First-principles data

triclinic Zr10CrW [P-1], -1.6% biaxial strain in the (001) plane by PBEsol → near-Fermi-level density of states (DOS, window half-width ≈ 0.4 eV) 1.349 states/eV per atom, strain energy per atom 5.469 meV per atom, ⟨σ_∥⟩ (tension positive) -2.645 GPa
orthorhombic Ti2Ru7 [Fmmm], +1.5% uniaxial strain along [001], other dimensions held by HSE12s → calculated VBM–CBM gap 0.00 eV
Mo2Pd2GeSi [Pmc21] by HSEsol → calculated VBM–CBM gap 0.00 eV
rhombohedral Sc3N [R-3c], -1% biaxial strain in the (10-10) plane by r2SCAN → lattice constant c 15.56 angstrom, ρ 3.434 g cm⁻³, mean nearest-neighbour (NN) spacing 2.237 angstrom, min. N–1NN distance 2.231 angstrom, d_max from N to its first coordination shell 2.254 angstrom, strain along the (10-10) plane normal 0.748 %
orthorhombic PbTiSe3 [Amm2] by PBEsol → calculated minimum direct band gap 0.615 eV
trigonal Ti3S5Se [P3m1], on the lattice of Mo3S5Se by LDA → near-Fermi-level density of states (DOS, window half-width ≈ 0.2 eV) 0.371 states/eV per atom
monoclinic C4H10Cl2N10Zn [C2/c], +3.6% biaxial strain in the (001) plane by rVV10 → calculated minimum direct band gap 4.132 eV
orthorhombic TiCr2NbO8 [C222] by r2SCAN → magnetic moment 0.42 μB/atom
trigonal NiRuF6 [P312], -2% uniaxial strain along [1-100] by PBEsol → magnetic moment 0.50 μB/atom
rhombohedral Al2SnI6 [R3] by SCAN+rVV10 → E_form -0.81 eV atom⁻¹
AlSe, sheet, -2% biaxial strain in its plane by PBEsol (remark: without LO-TO splitting) → highest optical phonon frequency at Γ 466 cm-1
rhombohedral Ga3In4As4Sb3 [R3m] by HSE06 → calculated VBM–CBM gap 0.41 eV
tetragonal LaAuGa6 [P4/mmm] by PET-OMAD-S (machine-learned potential) → compression modulus 73 GPa
CaPb2Te3 [I4/mmm] by SevenNet-l3i5 (machine-learned potential) → E_form -0.82 eV atom⁻¹
orthorhombic NiSeO3 [Pnma], -3% biaxial strain in the (001) plane by PBEsol (remark: not the ground state) → magnetic moment 0.40 μB/atom
tetragonal Zr5Al3 [I4/mcm], -1.5% uniaxial strain along [001] by MACE-MPA-0 (machine-learned potential) → strain energy per atom 1.913 meV per atom, longitudinal stress in uniaxial tension (+) or compression (−) -1.974 GPa
monoclinic NbOI3 [C2] by HSE06+D3(BJ) → calculated VBM–CBM gap 1.56 eV
Ag2CuAl5 [Cmmm] by PET-MAD-S 1.6 (machine-learned potential) → cell volume per atom 15.5 Å³ per atom
rhombohedral ordered Sn0.25Ge0.75Se0.5Te0.5 [R3m], -2.25% uniaxial strain along [1-100] by r²SCAN+rVV10 → strain energy per atom 2.801 meV per atom, longitudinal stress in uniaxial tension (+) or compression (−) -1.475 GPa
TiAu [Pm-3m], on the lattice of WAu by r2SCAN → mean Fermi velocity ⟨v_F⟩ 3.650 10⁵ m/s, spin polarisation in the vicinity of the Fermi level 21.12 %, highest spin magnetic moment among all atomic sites 0.807 Bohr magnetons [expt.: unstrained TiAu (orthorhombic Pmma): ordered moment = 0.15 μB (for Ti, neutron diffraction)]
monoclinic ordered Ca3As1.5P0.5 [Cm] by PET-OMAD-S (machine-learned potential) → cell volume per atom 26.6 Å³ per atom
trigonal ZrTiVN3 [P3m1], +0.8% biaxial strain in the (0001) plane by PBEsol → cell volume per atom 9.9 Å³ per atom
triclinic C18H10F2N2S4 [P-1] by r2SCAN → calculated VBM–CBM gap 0.00 eV
monoclinic ScHf2VC4 [P2/m], -1.5% biaxial strain in the (010) plane by PBEsol → calculated VBM–CBM gap 0.00 eV
In3Ga2Sb5 [C2/m] by PET-MAD-S 1.6 (machine-learned potential) → cell volume per atom 26.2 Å³ per atom
tetragonal SrAu2In2 [P4/nmm] by r2SCAN → near-Fermi-level density of states (DOS, window half-width ≈ 0.2 eV) 0.444 states/eV per atom
trigonal Ti5Mo4 [P-3m1], -2.4% biaxial strain in the (10-10) plane by r2SCAN → near-Fermi-level density of states (DOS, window half-width ≈ 0.2 eV) 1.077 states/eV per atom, ⟨σ_∥⟩ (tension positive) -5.938 GPa
orthorhombic Ba6Zn2AgIn3 [Immm] by r2SCAN → ρ 5.312 g cm⁻³, mean nearest-neighbour (NN) spacing 3.605 angstrom, mean distance d_avg of the 8 nearest atoms from the Ag site 3.613 angstrom
Mg2ZnAl [P21/m], P21/m order with 100% unlike pairs by r²SCAN-L → near-Fermi-level density of states (DOS, window half-width ≈ 0.4 eV) 0.327 states/eV per atom
wurtzite CdO, +1% uniaxial strain along [11-20] by PBEsol → strain energy per atom 0.208 meV per atom, longitudinal stress in uniaxial tension (+) or compression (−) 0.414 GPa
orthorhombic TiMo3 [Immm] by RPA@r²SCAN → E_form -0.11 eV atom⁻¹
monoclinic Ru2As3Bi [Pm] by HSE12 → calculated minimum direct band gap 1.280 eV, median photon energy hν for optical transitions 3.841 eV